{"formula": "tetragonal Cs2MoOBr5", "sg": "I4mm, tetragonal", "xc": "AM05", "computed band-gap energy [eV]": 0.4}
{"formula": "hexagonal TaAl", "sg": "P-6m2, hexagonal", "xc": "LDA", "elastic constant C13 [GPa]": 84.84, "elastic constant C33 [GPa]": 336.0, "elastic constant C44 [GPa]": 102.4, "VRH Poisson's ratio": 0.270, "speed of sound (longitudinal, polycrystalline) [km/s]": 5.289, "S-wave velocity of the polycrystalline material [km/s]": 2.970}
{"formula": "Cu3Si", "sg": "P4/mmm", "xc": "r2SCAN", "DOS within ~0.4 eV of EF [states/eV per atom]": 0.279}
{"formula": "trigonal MnSeF", "sg": "P3m1, trigonal", "case": "+0.75% shear strain between [11-20] and [1-100]", "xc": "rVV10", "remark": "without LO-TO splitting", "highest optical phonon frequency at Γ [cm⁻¹]": 294}
{"formula": "rhombohedral K2SnTeO6", "sg": "R3, rhombohedral", "xc": "r2SCAN", "volume [Å³/atom]": 15}
{"formula": "AgCuHgSnS4", "sg": "I-4", "case": "+0.5% biaxial strain in the (100) plane", "xc": "PBEsol", "lowest optical-branch frequency at the BZ center (negative for an imaginary mode) [cm⁻¹]": 34.08}
{"formula": "rhombohedral V2InN", "sg": "R-3m, rhombohedral", "xc": "MACE-MPA-0 (machine-learned potential)", "ΔHf [eV atom⁻¹]": -0.6}
{"formula": "La2S3", "sg": "C2/m", "measured": "La2S3 (γ, Th3P4-defect structure, I-43d): optical gap = 2.9 eV", "xc": "HSE06", "computed smallest valence-to-conduction band gap at the same k-point [eV]": 3.000}
{"formula": "trigonal Te4As3PI4", "sg": "P3m1, trigonal", "case": "+2.4% uniaxial strain along [1-100]", "xc": "r2SCAN+D4", "computed smallest valence-to-conduction band gap at the same k-point [eV]": 1.115}
{"formula": "tetragonal ordered NaLiS0.5Se0.5", "sg": "P4mm, tetragonal", "xc": "r2SCAN+rVV10", "ΔHf [eV atom⁻¹]": -1.4}
{"formula": "trigonal WSi5C6", "sg": "P3m1, trigonal", "xc": "WC", "DOS within ~0.4 eV of EF [states/eV per atom]": 0.179}
{"formula": "rhombohedral SrIrZn2", "sg": "R3m, rhombohedral", "xc": "HSE12s", "volume [Å³/atom]": 23}
{"formula": "tetragonal Sc2RhZn", "sg": "P4/mmm, tetragonal", "xc": "HSE06", "remark": "doubtful: it includes the strain energy of another functional's geometry", "ΔHf [eV atom⁻¹]": -0.8}
{"formula": "Sn3Si5", "sg": "P-43m", "xc": "LDA", "remark": "doubtful", "CBM effective mass [m0]": 0.17}
{"formula": "tetragonal YV2Al4", "sg": "I4/mmm, tetragonal", "xc": "PBEsol", "DOS within ~0.2 eV of EF [states/eV per atom]": 0.598, "VRH shear modulus G [GPa]": 85.60, "isotropic Young's modulus in the Voigt–Reuss–Hill (VRH) scheme [GPa]": 207.0, "elastic constant C11 [GPa]": 203.3, "elastic constant C12 [GPa]": 100.1, "elastic constant C13 [GPa]": 54.53}
{"formula": "orthorhombic Ru2CuAl3", "sg": "Cmmm, orthorhombic", "xc": "LDA", "DOS within ~0.2 eV of EF [states/eV per atom]": 0.324}
{"formula": "tetragonal ordered Sc0.5Ga0.25Al0.25N", "sg": "P4/mmm, tetragonal", "case": "-2.4% biaxial strain in the (001) plane", "xc": "HSE06", "computed smallest valence-to-conduction band gap at the same k-point [eV]": 1.837, "strain energy Es [meV per atom]": 17.71, "avg. in-plane stress (+ = tension) [GPa]": -12.41}
{"formula": "cubic ordered FeSi0.75Ge0.25", "sg": "Im-3m, cubic", "xc": "PBEsol", "volume [Å³/atom]": 11}
{"formula": "RhPdAs", "sg": "P4/nmm", "xc": "HSE06", "remark": "without LO-TO splitting", "highest optical phonon frequency at Γ [cm⁻¹]": 295}
{"formula": "trigonal NbTi3CN3", "sg": "P3m1, trigonal", "xc": "PBEsol", "elastic constant C33 [GPa]": 733.2, "elastic constant C44 [GPa]": 79.30, "largest atomic spin magnetic moment [μ_B]": 0.199, "VRH Poisson's ratio": 0.281, "speed of sound (longitudinal, polycrystalline) [km/s]": 8.762, "S-wave velocity of the polycrystalline material [km/s]": 4.838}
{"formula": "orthorhombic Pd5Zn", "sg": "Cmmm, orthorhombic", "xc": "r2SCAN", "DOS within ~0.2 eV of EF [states/eV per atom]": 0.985}
{"formula": "trigonal KPdO6Br", "sg": "P312, trigonal", "xc": "PBEsol", "ΔHf [eV atom⁻¹]": -0.4}
{"formula": "vacancy-ordered double perovskite Cs2TeCl6", "measured": "optical gap = 2.51 eV (powder, optical absorption edge)", "xc": "DD-r2SCANH", "computed band-gap energy [eV]": 4.8}
{"formula": "tetragonal Ti3Pt3Ge2Sn", "sg": "I-4m2, tetragonal", "xc": "PBEsol", "lowest optical-branch frequency at the BZ center (negative for an imaginary mode) [cm⁻¹]": 80.61}